DFT results

Compound, Symmetry, System, Method, Magnetization M [μB/atom], lab value
Ni3Pd, Fm-3m, at 2 GPa, DFT-LDA, 0.4, "Ni0.75Pd0.25 (alloy, Fm-3m) at ambient pressure: saturation moment per atom 0.59 μB"
Mn3SnP, R-3m, -, DFT-LDA, 0.0, -
CoAg, P-6m2, -, WC, 0.9, -
SrMnBi2, I-4m2, +2.25% uniaxial strain along [110], DFT (PBEsol), 0.0, -